GGA-PBEsol predicts that rhombohedral Zr3Si3N8 in R-3m, rhombohedral has a volume per atom of 10.8 Å^3/atom.
PBE0 predicts that ZnAl2SnO6 in P-3m1 (+1.6% biaxial strain in the (0001) plane) has a computed band gap of 1.12 eV.
GGA-PBEsol gives trigonal Ba2SrTiSn2O9 in P-3m1, trigonal (remark: doubtful: two programs disagree under PBEsol) a low-frequency dielectric constant of 47.5.
HSE06+D3(BJ) predicts that trigonal BiSCl in P3m1, trigonal has a computed direct band gap of 2.317 eV. Measurements on BiSCl (Pnma) find a band gap of 1.9 eV (powder).
GGA-PBEsol gives trigonal ordered Cd0.5Hg0.5Se0.5Te0.5 in P3m1, trigonal a volume per atom of 31.4 Å^3/atom.
GFN1-xTB (tight binding) predicts that orthorhombic TiSi3C4 in Amm2, orthorhombic (under biaxial strain of -1% in the (001) plane) has a volume per atom of 11.2 Å^3/atom.
GGA-PBEsol gives rhombohedral KMg4Sb3 in R-3m, rhombohedral a computed band gap of 0.60 eV.
HISS predicts that rhombohedral ordered GaP0.6Sb0.4 in R3m, rhombohedral (under biaxial strain of +1% in the (11-20) plane) has a volume per atom of 23.5 Å^3/atom.
SCAN gives orthorhombic BiCuO4 in Cmmm, orthorhombic an electronic density of states near the Fermi level (within about 0.2 eV) of 0.374 states/eV per atom.
MACE-MPA-0 (machine-learned potential) gives tetragonal La2Mn2O3Te2 in I4/mmm, tetragonal (under biaxial strain of -2.4% in the (100) plane) a volume per atom of 19.9 Å^3/atom.
LDA predicts that monoclinic KNaCdO2 in C2/m, monoclinic has an enthalpy of formation of -1.31 eV/atom.
PET-OMat-S+D3(BJ) (machine-learned potential) predicts that tetragonal K2TlVSe4 in I-42m, tetragonal has a lowest zone-center optical phonon frequency (negative if imaginary) of 40.32 cm^-1.
SCAN+rVV10 gives Cu3Au-type Mn3Ge an electronic density of states near the Fermi level (within about 0.2 eV) of 0.814 states/eV per atom, a mean Fermi speed of 1.874 10⁵ m/s, a spin polarization ratio near the Fermi energy of -17.01 % and a largest atomic spin magnetic moment of 2.930 Bohr magnetons. As measured, it has an ordered moment of 0.87 μB (powder, for Mn, saturation magnetisation per Mn).
SOGGA11 gives tetragonal Mg2ZrIn in P4/mmm, tetragonal a volume per atom of 22.7 Å^3/atom.
LDA gives orthorhombic AsPO4 in Cmcm, orthorhombic (remark: doubtful: it relaxed to a cell whose proportions differ from the given one's by over 8%) a lowest zone-center optical phonon frequency (negative if imaginary) of 27.43 cm^-1.
Stillinger-Weber (force field) predicts that Hg5S4Se in R3m has an incompressibility of 65 GPa.
HSE gives SrAg3Al2 in P6/mmm a volume per atom of 21.0 Å^3/atom.
LDA (VWN) gives cubic LiRhPdZn in F-43m, cubic an electronic density of states near the Fermi level (within about 0.2 eV) of 0.535 states/eV per atom and a mean Fermi speed of 5.306 10⁵ m/s.
r²SCAN predicts that rhombohedral GaBP2 in R3m, rhombohedral (under biaxial strain of +3% in the (0001) plane, other dimensions fixed) has a computed band gap of 1.03 eV.
HSE predicts that orthorhombic NbPdGa in Fmm2, orthorhombic has a volume per atom of 15.4 Å^3/atom.
GGA-PBEsol predicts that orthorhombic GeHfO4 in Cmmm, orthorhombic has an enthalpy of formation of -2.62 eV/atom.
GGA-PBEsol gives rock-salt ScN in Fm-3m, cubic a VRH Poisson's ratio of 0.191, a polycrystalline longitudinal sound velocity of 9.979 km/s, a polycrystalline transverse sound velocity of 6.165 km/s and a θD from elastic constants of 905.2 K. When it is measured, the Debye temperature is 721 K.
MS0 predicts that rhombohedral AgGaTe2 in R3m, rhombohedral has a volume per atom of 30.5 Å^3/atom. As measured, AgGaTe2 (I-42d) has a volume of 29.51 Å³/atom (diffraction).
HSE predicts that cubic Y6Al2C in Fm-3m, cubic (remark: doubtful: the average over energy may be far from the value at the Fermi level itself, and can even change the other way) has an electronic density of states near the Fermi level (within about 0.2 eV) of 0.577 states/eV per atom.
r²SCAN gives orthorhombic In6P5Sb in C222, orthorhombic a directional harmonic mean hole mass ⟨1/mh*⟩⁻¹ of 0.140 m_0.
GGA-PBEsol gives monoclinic HfV4 in C2/m, monoclinic a θD from elastic constants of 216.4 K.
GGA-PBEsol predicts that orthorhombic ordered Ba0.25Sr0.75Si0.25Ge0.75 in Pmm2, orthorhombic has an enthalpy of formation of -0.62 eV/atom.
WC gives orthorhombic LaAg4In in Cmmm, orthorhombic a computed band gap of 0.00 eV.
GGA-PBEsol predicts that trigonal YAlSi2 in P-3m1, trigonal has a computed band gap of 0.00 eV.
HSE gives SnSiGe2 in P3m1 (+4.5% uniaxial strain along [1-100]) a volume per atom of 25.6 Å^3/atom.
HSE gives MgCd3SeTe3 in R3m (+1.2% shear strain between [11-20] and [0001]) a nearest-neighbor distance averaged over all atoms of 2.759 Å, a minimum first-shell coordination distance d_min of Cd of 2.668 Å and a first-shell Cd bond distance (max.) of 2.838 Å.
GGA-PBEsol predicts that trigonal Cs2KAt3 in P-3m1, trigonal has a volume per atom of 54.8 Å^3/atom.